First-principles data

1T-titanium(IV) sulfide (P$\bar{3}$m1) | DFT-LDA | B$_{0}$ 58 GPa; vs experiment: bulk modulus 45.9 GPa (by x-ray diffraction under pressure)
AgCu (P4/mmm) | GGA-PBEsol | elastic stiffness constant C$_{13}$ 122.8 GPa | elastic stiffness constant C$_{33}$ 155.9 GPa | elastic stiffness constant C$_{44}$ 67.61 GPa | Poisson's ratio (Hill) 0.358 | longitudinal wave speed c$_{L}$ in a polycrystal 4.391 km s⁻¹ | polycrystalline shear wave velocity 2.066 km s⁻¹
In$_{3}$AgHf$_{4}$ (I4/mmm), +3% (100) biaxial strain | DFT-LDA | density of states within about 0.2 eV of the Fermi energy 0.807 states/eV per atom
Cs$_{2}$SH$_{2}$Br$_{4}$ (I4/mmm) | r²SCAN | cell volume per atom 32.7 A^3/atom
Zn$_{7}$Ni (Fm$\bar{3}$m) | r²SCAN | density 8.064 g/cm^3 | mean nearest-neighbor separation 2.659 Å | unit-cell edge length a 7.520 Å | mean Ni-site bond distance (CN = 12) 2.659 Å
carbon dioxide (P6$_{2}$22) | evGW0@r2SCAN | computed bandgap 10.03 eV
RuVCoGa (F-43m) | HSE (remark: without LO-TO splitting) | highest Γ-point phonon frequency 236 cm^-1
Mg3La3Pt2Ni (P-62m) | GGA-PBEsol | cell volume per atom 22.4 A^3/atom